DFT results

| compound | space group | case | method | calculated minimum vertical band gap [eV] | experimental value |
|---|---|---|---|---|---|
| CuInSSe(010) | Cc | slab thickness = 8.1 Å | GGA-PBE | 0.649 | bulk CuInSSe (alloy, I-42d): band gap = 1.2 eV |
| Na2ClF(110) | P4/mmm | slab thickness = 8.0 Å | GGA-PBE | 4.967 | - |
| Sr2MgB2O6(100) | C2/m | slab thickness = 12.0 Å | r2SCAN+rVV10 | 3.899 | bulk Sr2MgB2O6 (C2/m): optical gap = 7.21 eV (single crystal, UV cut-off edge in transmission) |
| AlNbO4 (aluminum orthoniobate) | Cmmm | (010) surface, slab thickness = 12.9 Å | GGA-PBE | 1.538 | - |
| Sc5AlN6 | C2/m | - | HSE06+D3(BJ) | 1.458 | - |
| Rb2PdC2 | P-3m1 | - | HSE06@PBE | 2.547 | smallest direct gap = 2.77 eV (powder, diffuse reflectance) |
| CdI2-type MgI2 | P-3m1 | sheet, 2 layers | HSE06@PBE | 4.909 | - |
| YScCl6 | R3 | - | PBE+D3(BJ) | 4.075 | - |
| Mg4SSe3 | P-6m2 | (11-20) surface, 6.7 Å film | HSE06@PBE | 3.200 | - |
| GaAl5N6(10-10) | P31m | slab thickness = 9.4 Å | HSE06@PBE | 4.120 | - |
| half-Heusler ScNiSb(110) | - | slab thickness = 14.9 Å | PBE0 | 1.165 | - |
| cubic zinc monosulfide(110) | - | slab thickness = 15.1 Å | GGA-PBEsol | 2.285 | bulk ZnS (sphalerite, F-43m): band gap = 3.6 eV (at Γ) |
| α-quartz silicon(IV) oxide | P3_221 | - | HSE06@PBE | 7.835 | SiO2 (P42/mnm): optical gap = 8.75 eV (single crystal, 290 K, optical absorption threshold) |
| MgSiO3 (magnesium metasilicate) | C2/m | - | LDA | 4.775 | MgSiO3 (enstatite, Pbca): band gap = 8.8 eV (300 K, normal-incidence specular reflectance) |
| GeSb2Se2Te2 | R3m | free-standing 2D crystal, number of layers: 1 | HSE | 0.500 | - |
| TlBiSeTe(11-20) | R3m | slab thickness = 6.6 Å | HSE06@PBE | 0.772 | - |
| MoSTe | P63mc | - | HSE06@PBE | 1.841 | - |
| β-anhydrous magnesium chloride | - | - | r2SCAN+rVV10 | 6.336 | MgCl2 (R-3m): band gap = 9.2 eV |
| YNbN2S | P-6m2 | (11-20) surface, 3.6 Å film | HSE06@PBE | 2.545 | - |
| ordered Sc0.5In0.5N | R-3m | - | GGA-PBEsol | 2.593 | - |
| ordered MoSe0.5Te1.5 | Pmn2_1 | - | HSE | 1.298 | - |
| 3R-moly disulfide | - | - | r²SCAN | 1.887 | - |
| Cd2ZnSTe2(11-20) | P3m1 | slab thickness = 8.6 Å | HSE06@PBE | 2.261 | - |
| ordered SnSe0.5Te0.5 | C2/m | free-standing 2D crystal, thickness of 2 layers | LDA | 0.607 | - |